DFT results

BaZn2Ga2 (space group P4/nmm) was studied in DFT-PBE, where its ΔHf equals -0.33 eV/atom.
The (100) surface of KMnP (space group P4/nmm) (7.6 Å film) was studied in DFT-PBE (remark: not the ground state), where its surface energy per unit area equals 0.66 J m-2.
monoclinic CsO₄Rb₃ (space group C2) was studied in DFT-PBEsol, where its mean atomic volume equals 22.7 Å³/atom.
Within SevenNet-l3i5 (machine-learned potential), CaCdSn4Cu2O8 (space group I4mm) (remark: doubtful: it includes the strain energy of another functional's geometry) is found to have a ΔHf of -1.19 eV/atom.
A Te dopant on an As site (TeAs) (site 1 of 4) in tetragonal AsIn₂Sb (space group P4mm) (on 1 of 8 sublattice sites) was studied in DFT-PBE, where its substitution energy equals 0.05 eV.
Within WC, cubic Fe (space group Fm3̄m) (remark: doubtful) is found to have a density of electronic states g(E) within roughly 0.2 eV on either side of the Fermi level of 1.645 states/eV per atom and an average electron speed at the Fermi level of 3.699 10⁵ m/s.
Within PBE+D3(BJ), a (001) slab of orthorhombic BrCl₂K₃ (space group Immm) (13.8 Å thick film) is found to have a theoretical energy gap of 4.53 eV.
Within DFT-PBE, a neutral Cl vacancy in Na2ClBr (space group R-3m) (28-atom cell) is found to have a net spin magnetic moment per cell of 1 μ_B and a maximum spin magnetic moment on a single atom of 0.013 μ_B.
Within DFT (LDA), hexagonal HfMoN₂ (space group P6̄m2) (remark: doubtful: it includes the strain energy of another functional's geometry) is found to have a ΔHf of -1.29 eV/atom.
A Cl dopant on a S site (ClS) in a sheet of SSeW (on 1 of 12 sublattice sites) was studied in DFT-PBEsol (remark: doubtful), where its substitution energy equals 1.64 eV.
orthorhombic KNiO₂Rb (space group Cmcm) was studied in DFT-r2SCAN (remark: doubtful: it includes the strain energy of another functional's geometry), where its ΔHf equals -1.30 eV/atom.
The (11-20) surface of CoAg (space group P-6m2) (5.3 Å film) was studied in DFT-PBE, where its work function φ equals 4.07 eV.
TaNbC2 (space group R-3m) was studied in DFT-r2SCAN, where its density of electronic states g(E) within roughly 0.4 eV on either side of the Fermi level equals 0.330 states/eV per atom.
A neutral Ba vacancy in Ba3C (space group P-31m) (24-atom cell, Ba-rich) was studied in PET-MAD-S 1.6 (machine-learned potential), where its defect formation energy equals 1.44 eV.
A neutral O vacancy (site 2 of 8) in CdZnAl4O8 (space group Cm) (28-atom cell) was studied in DFT-PBEsol, where its avg. 1NN radial relaxation around the defect (+ outward, − inward) equals 0.257 Å and its greatest distance moved by any host atom equals 0.527 Å.
A N dopant on an O site (NO) in hexagonal La₂O₃ (space group P6/mmm) (on 1 of 18 sublattice sites) was studied in DFT-PBE, where its length of lattice vector a equals 6.392 Å, its lattice parameter c equals 3.298 Å, its avg. dopant–NN distance (4 neighbors) equals 2.522 Å and its volume change per atom equals 0.784 %.
In the lab, C (P63/mmc) shows a work function of 4.8 eV (film, 7 layers, Kelvin probe force microscopy in ultra-high vacuum). Within rev-vdW-DF2, a sheet of rhombohedral graphite (C) (space group R-3m) (1 layer) (remark: doubtful) is found to have a work function φ of 4.40 eV.
rhombohedral Pd₃Si₂Ti₂ (space group R3m) was studied in PET-OMat-S (machine-learned potential), where its ΔHf equals -0.57 eV/atom.
Within DFT-PBEsol, a neutral O vacancy (VO) (next to 2 Ru and 1 Ti) in rhombohedral O₈Ru₃Ti (space group R3̄) (periodic cell with 24 atoms) is found to have an avg. 1NN radial relaxation around the defect (+ outward, − inward) of 0.084 Å and a greatest distance moved by any host atom of 0.401 Å.
Within r2SCAN+rVV10, neutral antisite S on the Sn sublattice (SSn) in trigonal HfS₃SeSn (space group P3m1) (relative to the pure elements, supercell of 24 atoms) (remark: doubtful: it includes the strain energy of another functional's geometry) is found to have a defect formation energy of 3.21 eV.
A (110) slab of L10 NiPd (9.4 Å thick film) was studied in r2SCAN+rVV10 (remark: doubtful: it includes the strain energy of another functional's geometry), where its surface energy per unit area equals 2.25 J m-2.
tetragonal HfO₆Sr₂Zr (space group P4/mmm) was studied in PET-MAD-S 1.6 (machine-learned potential), where its mean atomic volume equals 14.1 Å³/atom.
A Cd dopant on a Ga site (CdGa) in beta-GaS (6.25% Cd-doped) was studied in PBE+D3(BJ), where its length of lattice vector a equals 3.640 Å, its lattice parameter c equals 15.28 Å, its avg. dopant–NN distance (4 neighbors) equals 2.507 Å and its volume change per atom equals 0.508 %.
Experimentally, Ru (P63/mmc) has a volume of 13.55 Å³/atom (diffraction). Within DFT-PBEsol, Ru (space group Fm-3m) is found to have a mean atomic volume of 13.4 Å³/atom.